rhombohedral SrLaWReN₆ in R3, rhombohedral by DFT (r2SCAN) → E_form -0.87 eV per atom
tetragonal Ti₂V₃Ru₂Cd₃ in P4/mmm, tetragonal by DFT (r2SCAN) → E_form -0.25 eV per atom
monoclinic GeTeSe in Cc, monoclinic by r2SCAN+rVV10 → modulus of elasticity in shear 11 GPa, Young's modulus E 28 GPa
cubic Mg₂NiRh in Fm3̄m, cubic by DFT (r2SCAN) → volume 14.2 Å3/atom
trigonal BaCu₂SnS₄ in P3₁21, trigonal by hybrid DFT (HSE06) → theoretical minimum direct band gap 1.79 eV, theoretical band gap including spin-orbit coupling 1.76 eV, mass per unit volume 4.53 g/cm^3, signed distance to the hull of all other phases (positive above) -43 meV atom⁻¹; vs measured: band gap = 1.96 eV (powder, 295 K, diffuse reflectance); BaCu2SnS4 (trigonal, P31): density = 4.574 g/cm³ (single crystal, calculated from X-ray cell)
KWO3F in P-6 by DFT (r2SCAN) → ε∞ (r2SCAN) 3.14
Bi2Hf31Ti11O88 in P1 by DFT (r2SCAN) → volume 11.1 Å3/atom
Sc3Ni7B2 in P63/mmc, (10-10) surface, no spin by DFT (r2SCAN) → γ_surf 2.14 J/m²
cubic Au₃TaSe₄ in P4̄3m, cubic by r2SCAN+rVV10 → magnetic moment 0.00 Bohr magnetons per atom
monoclinic Pb₂Te₃ in C2/c, monoclinic by hybrid DFT (HSE06) → theoretical band gap Eg 0.81 eV
tetragonal Ag₁₆Mg₇PdSi₈Se₃₂ in P4̄2m, tetragonal by HSEsol → theoretical band gap Eg 0.72 eV
orthorhombic LiCu₃I₄ in Pnma, orthorhombic by HSE06+D3 → volume 26.9 Å3/atom
orthorhombic Na₂B₅C₂N₃ in C222₁, orthorhombic by DFT (r2SCAN) → volume 10.9 Å3/atom
Cs4SnS4 in P-43n by hybrid DFT (HSE06) → theoretical band gap Eg 3.64 eV
monoclinic InGaZrSn₄O₁₃ in C2/m, monoclinic by hybrid DFT (HSE06) → volume 12.6 Å3/atom
tetragonal zircon BiVO₄ in I4₁/amd, tetragonal by hybrid DFT (HSE06) → volume 14.3 Å3/atom; vs measured: volume = 14.63 Å³/atom (diffraction)
tetragonal CaCoGe in P4/nmm, tetragonal, spin-paired calculation by DFT (r2SCAN) → E_form -0.40 eV per atom
tetragonal CuMg₂GaSe₄ in I4̄2m, tetragonal, (1 0 1) surface plane by DFT (r2SCAN) → γ_surf 0.54 J/m²
hexagonal ordered MgSe₀.₅S₀.₅ in P6₃/mmc, hexagonal, Li_Mg by r2SCAN, against HSE06's band edges → deepest defect level measured from the nearest band edge 0.36 eV, dopant acceptor level above the VBM 0.36 eV
orthorhombic VFe₆Si₆ in Immm, orthorhombic by DFT (r2SCAN) → E_form -0.24 eV per atom
tetragonal ordered AlSb₀.₇₅As₀.₂₅ in I4̄2m, tetragonal, (2 1 1) surface plane by r2SCAN+rVV10 → γ_surf 0.88 J/m²
chalcopyrite CuAlS₂ in I4̄2d, tetragonal, (1 0 2) surface plane by r2SCAN+rVV10 → γ_surf 0.86 J/m²
tetragonal Pa₂N₃Te in P4/nmm, tetragonal, (0 0 1) surface plane by DFT (r2SCAN) → γ_surf 0.03 J/m²
BaB2O4 in Pbcn by r2SCAN+rVV10 → magnetic moment 0.00 Bohr magnetons per atom